First-principles data

rock-salt NbC in Fm-3m was studied in r²SCAN+rVV10, where its c44 equals 173.4 GPa, its VRH Poisson's ratio equals 0.231, its polycrystalline longitudinal sound velocity equals 8.799 km s⁻¹, its polycrystalline shear wave velocity equals 5.206 km s⁻¹ and its Debye temperature derived from elastic moduli equals 762.9 K. In the lab, NbC (Fm-3m) shows a C44 of 150 GPa (rock salt, single crystal), a Poisson's ratio of 0.22 (cubic, 293 K) and a Debye temperature of 790 K (calorimetric, T³ term of the low-temperature heat capacity). Within PET-MAD-S 1.6 (machine-learned potential), In2 Sr1 in P6/mmm is found to have a c44 of 25.35 GPa, a VRH Poisson's ratio of 0.194, a polycrystalline longitudinal sound velocity of 3.513 km s⁻¹, a polycrystalline shear wave velocity of 2.165 km s⁻¹ and a Debye temperature derived from elastic moduli of 225.0 K.